When Te substituting for S in K2Na2SSe [P4mm] (1 in 4) is calculated with HSE12, the calculated widest gap near the Fermi level is 3.307 eV and the calculated gap between filled and empty levels is 3.307 eV.
When Ni substituting for C in Si2CN4 [Aea2] (25% Ni) is calculated with PBEsol+U, the calculated widest gap near the Fermi level is 2.528 eV and the calculated gap between filled and empty levels is 1.417 eV.
We ran GAM on N_Si in Ba3SiO [Imma, orthorhombic] (1 of 6 replaced) and found that its calculated widest gap near the Fermi level is 0.290 eV and its calculated gap between filled and empty levels is 0.000 eV. In experiments on undoped Ba3SiO (orthorhombic inverse perovskite, Pnma), the band gap is 0.62 eV (ceramic, 300 K, diffuse reflectance).
We ran HSE06 on Al_Zn (site 3 of 3) in Hg2Zn3S5 [Cm, monoclinic] (1 of 9 replaced) and found that its calculated widest gap near the Fermi level is 1.632 eV and its calculated gap between filled and empty levels is 0.000 eV.
When Bi substituting for Sn (2-fold site) in Sn2InSbSe5 [P21] (1 in 8) is calculated with HSE06, the calculated widest gap near the Fermi level is 0.830 eV and the calculated gap between filled and empty levels is 0.000 eV.
We ran r2SCAN on a neutral N-on-S antisite in NiC2N2S2 [C2/m] (42-atom cell) and found that its calculated widest gap near the Fermi level is 0.743 eV and its calculated gap between filled and empty levels is 0.347 eV. Experimentally, undoped NiC2N2S2 (C2/m) has a band gap of 2.5 eV (powder, diffuse reflectance).
When ZrPtS3Se [P3m1, trigonal] is calculated with HSE06+D3(BJ), the calculated widest gap near the Fermi level is 0.875 eV and the calculated gap between filled and empty levels is 0.875 eV.
When As substituting for N (6-fold site) in Mg5ZnN4 [Pmmn] (1 in 16) is calculated with DD-RSH-CAM, the calculated widest gap near the Fermi level is 1.915 eV and the calculated gap between filled and empty levels is 1.915 eV.
We ran HSE06 on a neutral Ni-on-Ge antisite in NiIn2GeO6 [R3] (40-atom cell) and found that its calculated widest gap near the Fermi level is 2.599 eV, its calculated gap between filled and empty levels is 2.599 eV, its net spin moment of the cell is 8 μB and its largest spin moment on one atom is 1.749 μB.
We ran HSE06 on GdSF (gadolinium fluorosulfide) [P4/nmm, tetragonal] and found that its calculated widest gap near the Fermi level is 1.799 eV, its calculated gap between filled and empty levels is 1.799 eV and its largest spin moment on one atom is 6.978 μB. In experiments on it, the band gap is 2.53 eV (optical absorption edge).
We ran HSE06 on As substituting for C in Sc4C3 [I-43d] (1 in 12) and found that its calculated widest gap near the Fermi level is 0.791 eV and its calculated gap between filled and empty levels is 0.000 eV.
When As substituting for Se in NaAg2TlSe2 [P-3m1] (1 in 18) is calculated with r2SCAN, the calculated widest gap near the Fermi level is 0.358 eV and the calculated gap between filled and empty levels is 0.000 eV.
We ran HSE06 on Ge_Sn in Na2CdSnTe4 [I-4, tetragonal] (1 of 4 replaced) and found that its calculated widest gap near the Fermi level is 1.958 eV and its calculated gap between filled and empty levels is 1.958 eV.
When Si substituting for Sn in Mg2Sn2GeO8 [C2/m] (1 in 4) is calculated with HSE06, the calculated widest gap near the Fermi level is 4.458 eV and the calculated gap between filled and empty levels is 4.458 eV.
We ran DD-RSH-CAM on BaBS3 [P1, triclinic] and found that its calculated widest gap near the Fermi level is 3.572 eV and its calculated gap between filled and empty levels is 3.572 eV.
We ran M06-2X on Bi_As (site 5 of 7) in InGa6As7 [Cm, monoclinic] (1 of 21 replaced) and found that its calculated widest gap near the Fermi level is 3.715 eV and its calculated gap between filled and empty levels is 3.715 eV.
We ran r2SCAN on Ga3AlAs4 [P-4m2, tetragonal] and found that its calculated widest gap near the Fermi level is 1.275 eV and its calculated gap between filled and empty levels is 1.275 eV. Experiment gives Ga0.75Al0.25As (alloy, F-43m) a band gap of 1.81 eV (film, 300 K, direct, reflectivity).
We ran optB86b-vdW on B_Se (site 2 of 2) in ε-indium monoselenide (1 of 16 replaced) and found that its calculated widest gap near the Fermi level is 0.333 eV and its calculated gap between filled and empty levels is 0.000 eV. Experiment gives undoped InSe (P-6m2) a band gap of 1.31 eV (4 K, near-band-edge photoluminescence peak).
We ran r2SCAN on Ge substituting for Mg in MgC2 [P42/mnm] (1 in 16) (remark: doubtful) and found that its calculated widest gap near the Fermi level is 1.532 eV.
When Au_Mg (site 2 of 2) in Mg3Zn5O8 [Fmm2, orthorhombic] (1 of 6 replaced) is calculated with LDA+U (remark: doubtful), the calculated widest gap near the Fermi level is 0.491 eV.
We ran HSE06 on V_O× (5-fold site) in Mg6NiO8 [Fm-3m, cubic] (cell size N_atoms = 60) (remark: doubtful) and found that its calculated widest gap near the Fermi level is 1.496 eV.
We ran HISS on a sheet of Bi2S2Se and found that its calculated widest gap near the Fermi level is 1.912 eV and its calculated gap between filled and empty levels is 1.912 eV.
When Ni_Pb in galena (lead sulfide) (1 of 16 replaced) is calculated with vdW-DF2, the calculated widest gap near the Fermi level is 0.326 eV and the calculated gap between filled and empty levels is 0.326 eV. In the lab, undoped PbS (NaCl type, Fm-3m) shows a band gap of 0.42 eV (300 K, direct).
We ran HSE06 on In_B (site 2 of 2) in Al2B3N5 [I-4m2, tetragonal] (In doping level: 16.7%) and found that its calculated widest gap near the Fermi level is 3.740 eV and its calculated gap between filled and empty levels is 3.740 eV.